Calculated properties

MACE-MPA-0 (machine-learned potential) gives rhombohedral Li2Co3SbO8 in R-3m, #166 an average volume per atom of 10 A^3/atom.

r2SCAN meta-GGA gives monoclinic CSi7 in Pm, #6 (uniaxially strained by -4.5% along [100]) an average volume per atom of 17 A^3/atom.

MACE-MPA-0 (machine-learned potential) gives orthorhombic BaCaHf2O6 in Pmm2, #25 an average volume per atom of 14 A^3/atom.

In experiments on LiAlO2 (P41212), the volume is 10.43 Å³/atom (345 K, diffraction). DFT-LDA predicts that hexagonal LiAlO2 in P63/mmc, #194 has an average volume per atom of 10 A^3/atom.